First-principles data

Formula  Space group  Case  Functional  Remark  Result  observed
ZrHf3C2N2  #99  -  r2SCAN+rVV10  doubtful: the k-mesh, or the interpolation on it, may be too coarse  electronic density of states near the Fermi level (within about 0.4 eV) 0.179 states/eV per atom  -
ordered Sc0.875Al0.125N  #166  -  SevenNet-0+D3(BJ) (machine-learned potential)  -  G_VRH 112.1 GPa; polycrystalline Young's modulus (Hill) 286.4 GPa; stiffness matrix element C11 354.3 GPa; stiffness matrix element C12 144.3 GPa; stiffness matrix element C13 137.8 GPa; stiffness matrix element C33 380.2 GPa  -
NiCo2Fe(11-20) slab  #160  slab thickness = 4.9 Å  HSE06  -  calculated VBM–CBM gap 0.00 eV  -
InZnLa  #186  Ag on the Zn site (Ag_{Zn}), on 1 of 8 sublattice sites  PBEsol  -  electronic density of states near the Fermi level (within about 0.4 eV) 0.600 states/eV per atom  -
ordered Sn0.5Ge0.25Si0.25  #6  Al on the Sn site (Al_{Sn}) (site 4 of 6), on 1 of 12 sublattice sites  r2SCAN+D3(BJ)  -  electronic density of states near the Fermi level (within about 0.4 eV) 0.129 states/eV per atom  -
Y4AlSe2  P21/m  -  HSE06  -  electronic density of states near the Fermi level (within about 0.4 eV) 0.548 states/eV per atom  -
Ta2W3  P4/mmm  -  HSE12  -  electronic density of states near the Fermi level (within about 0.2 eV) 0.481 states/eV per atom  -
wolframite-type NiMoO4  P2/c  La substituting for Mo, 1 in 4  r2SCAN  not the ground state  calculated widest band gap in the vicinity of the Fermi level 0.218 eV; calculated electronic gap between occupied and empty levels 0.218 eV  undoped NiMoO4 (P2/c): band gap = 1.7 eV (polycrystal, 295 K, optical reflectance edge)
NiCo2HfSi5  #156  neutral interstitial N atom (N_{i}), vs. pure elements, 36 atoms/cell  PET-MAD-S 1.6 (machine-learned potential)  -  formation enthalpy -1.47 eV  -
InGeS3  -  Zn on the In site (Zn_{In}) in a sheet, on 1 of 8 sublattice sites  r2SCAN+D3(BJ)-ATM  -  ΔE_sub 1.54 eV  -
GaFeV3Se8  #160  neutral Se vacancy (Vac_{Se}) (next to 1 Fe and 2 V), vs. pure elements, 26 atoms/cell  r2SCAN+rVV10  doubtful: it includes the strain energy of another functional's geometry  formation enthalpy 1.86 eV  -
MgZn2SSe2  P3m1  (11-20) surface, 6.0 Å film  LDA  -  VBM depth below vacuum 6.05 eV  -
TaSr2RbO5(010) slab  #71  slab thickness = 12.5 Å  r2SCAN+rVV10  -  CBM depth below vacuum 2.71 eV  -
CoSn2  I4/mcm  Ir substituting for Co, 1 in 8  r2SCAN  -  a-axis lattice constant 6.333 Å; lattice parameter c 5.464 Å; average of the 10 shortest interatomic distances from the doping site 2.776 Å; lattice volume change on a per-atom basis 1.390 %  -
Na2KP(110) slab  #225  slab thickness = 7.6 Å  vdW-DF-cx  doubtful: it includes the strain energy of another functional's geometry  surface energy per unit area 0.53 J/m^2  -
LaSc5Al4  P4/mmm  (101) surface, 13.2 Å film  r2SCAN+SOC  doubtful: it includes the strain energy of another functional's geometry  surface energy per unit area 1.44 J/m^2  -